crystal; space group; case; lab value; theory; result
SrSc2SiO6; Pnma, orthorhombic; -; -; r²SCAN; calculated energy band gap 5.1 eV
TeSeO4; Ima2, orthorhombic; -; TeSeO4 (P1): volume 15.14 Å³/atom (diffraction); r²SCAN; volume 16 Å³/atom
V4Rh; C2/m, monoclinic; (510) surface; -; r²SCAN; workfunction 4.6 eV
Ba3MnAsF5; P6_3mc, hexagonal; -; -; r2SCAN+U; "mass density 4.89 g cm⁻³; E_compound − E_competing phases 69 meV per atom"
CrSI; Pmmn, orthorhombic; -; -; r2SCAN+rVV10; heat of formation -0.9 eV atom⁻¹
LiSi2N3; Cc, monoclinic; -; -; r²SCAN; heat of formation -1.2 eV atom⁻¹
SbO(AsO4); P2_12_12_1, orthorhombic; no spin; SbO(AsO4) (P212121): volume 14.04 Å³/atom (diffraction); r2SCAN+rVV10; volume 14 Å³/atom
Al3Si2BC5; P-6m2, hexagonal; -; -; a learned potential, on a structure that the potential relaxed and DFT didn't; "V_MLIP (MLIP-relaxed geometry, not DFT-relaxed) 10.84 Å³/atom; ΔEf with both energy and relaxation from an ML potential instead of DFT -0.147 eV atom⁻¹; energy relative to competing phases from a machine-learning potential, on a geometry optimized with the potential but not with DFT 144 meV per atom"